Computed values

C4H5N2O3P (P21/c), at 2 GPa; r2SCAN+D3(BJ); unit-cell parameter a 7.458 Å; lattice parameter b 10.88 Å; c-axis length 6.738 Å; calculated density 1.946 g/cm^3; mean distance to the closest neighbouring atom 1.188 Å; min. N–1NN distance 1.105 Å
MgSc2S4 (Fd-3m); PBEsol; lowest zone-center optical phonon frequency (negative if imaginary) 86.70 cm^-1; mean clamped-ion dielectric constant 6.611; mean long-wavelength refractive index 2.571; optical anisotropy Δn (ne − no) 0.000
ordered Sc₀.₂₅In₀.₂₅Al₀.₅N (#156), -2% uniaxial strain along [0001]; PBEsol (remark: without LO-TO splitting); top zone-centre optical mode 789 cm^-1
MnNi₃Ga₂ (#164), spins 120° spiral; LDA (remark: doubtful); ΔE vs. the calculation with initially parallel spins 13.01 meV per Mn atom
Ti₂Fe₃Al (#123); optB88-vdW; electronic DOS in a window of about ±0.2 eV centered on the Fermi energy 0.885 states/eV per atom
Pb₃Se₂Te (#10); BEEF-vdW (remark: doubtful: it includes the strain energy of another functional's geometry); heat of formation -0.51 eV per atom
SrCuAs (#109); PET-OMat-S (machine-learned potential) (remark: without LO-TO splitting); top zone-centre optical mode 192 cm^-1
NiAg₄Al₅ (#156); r2SCAN; heat of formation -0.09 eV per atom
Mo₂CoGe (#216), on the lattice of Fe2CoGe; WC; electronic DOS in a window of about ±0.2 eV centered on the Fermi energy 0.857 states/eV per atom; average vF 2.603 10⁵ m/s; spin polarization near the Fermi level 18.53 %; maximum site-projected spin moment 0.235 Bohr magnetons
Zr₂TaVGe₂ (#71); MACE-MPA-0 (machine-learned potential); incompressibility 142 GPa
Zn₃SeTe₂ (#21), -0.75% biaxial strain in the (001) plane; MACE-MPA-0 (machine-learned potential); V/N 24.7 Å3/atom
ordered TiTa₀.₅Nb₀.₅CuAl₅ (#139); PBEsol; elastic modulus C33 193.8 GPa; elastic modulus C44 78.92 GPa; Poisson's ratio νH in the Hill approximation 0.249; polycrystalline longitudinal elastic wave velocity vl 6.495 km s⁻¹; aggregate shear-wave velocity VS 3.754 km s⁻¹; Debye characteristic temperature from elastic data 499.5 K
Cr6CoAl (P4/mmm); PBEsol (remark: doubtful); calculated density 7.175 g/cm^3; mean distance to the closest neighbouring atom 2.447 Å; unit-cell parameter a 4.002 Å; c-axis length 5.748 Å; mean first-shell distance ⟨R⟩ for the Cr site 2.611 Å
C₁₇H₂₂B₁₀ (#2), at 0.5 GPa; optPBE-vdW; V/N 9.0 Å3/atom [expt.: C17H22B10 (P-1) at ambient pressure: volume 9.63 Å³/atom (293 K, diffraction)]
SrHg₂Sn₂ (#11); r2SCAN+SOC; V/N 28.2 Å3/atom
BaCaRh4In2 (P2/m); SG4; electronic DOS in a window of about ±0.2 eV centered on the Fermi energy 0.766 states/eV per atom
ordered BiOCl₀.₅Br₀.₅, 2D sheet, -2% biaxial strain in its plane; LDA (remark: without LO-TO splitting); top zone-centre optical mode 545 cm^-1
Na₂ZrSO₆ (#148); HSEsol; theoretical electronic band gap 4.49 eV
B1 hafnium(III) nitride; LDA; heat of formation -2.15 eV per atom [expt.: formation enthalpy -88.24 kcal/mol (cubic)]
ordered Rb₂Al₂.₅In₀.₅ (#44), +2% biaxial strain in the (001) plane; MACE-MPA-0 (machine-learned potential); V/N 34.4 Å3/atom
ordered BaMgAl₀.₂₅Ga₀.₇₅ (#107), -0.75% uniaxial strain along [110]; HSE06; theoretical electronic band gap 0.00 eV
trilithium tantalate (#217); evGW0@r2SCAN; theoretical Eg (direct) 7.320 eV [expt.: Li3TaO4 (alloy, Fm-3m): smallest direct gap 4.95 eV (diffuse reflectance)]
Ta₃PdSi₃ (#12); MACE-MPA-0 (machine-learned potential) (remark: without LO-TO splitting); top zone-centre optical mode 460 cm^-1
Pt₃In₇ (#229); r2SCAN; heat of formation -0.53 eV per atom
xenon (#194), at 4.5 GPa; rVV10; harmonic mean of the directional hole effective masses 0.822 mₑ
LuScNb₂Si₂ (#46); HSE03; electronic DOS in a window of about ±0.4 eV centered on the Fermi energy 0.626 states/eV per atom
NbWTi₄Si₂C₈ (#6); PBEsol; V/N 12.3 Å3/atom
Ru₄CuAl₃ (#123); PBEsol; V/N 13.0 Å3/atom
MnPtCo₃Ni₃ (#38); rMS-RPBEl; electronic DOS in a window of about ±0.2 eV centered on the Fermi energy 0.810 states/eV per atom; spin polarization near the Fermi level -41.13 %; maximum site-projected spin moment 3.396 Bohr magnetons
NiPtTe₁₀ (#12), -2% biaxial strain in the (001) plane; PBEsol+DMFT; theoretical electronic band gap 0.00 eV
Ca₂Sc₃GaB₄O₁₄ (#146); SevenNet-0 (machine-learned potential); Hill shear modulus 21.24 GPa; VRH Young's modulus 58.66 GPa; elastic modulus C11 135.6 GPa; elastic modulus C12 65.34 GPa; elastic modulus C13 58.49 GPa; elastic modulus C33 107.8 GPa
NiCoSn₈ (#21); r2SCAN+rVV10; electronic DOS in a window of about ±0.2 eV centered on the Fermi energy 0.396 states/eV per atom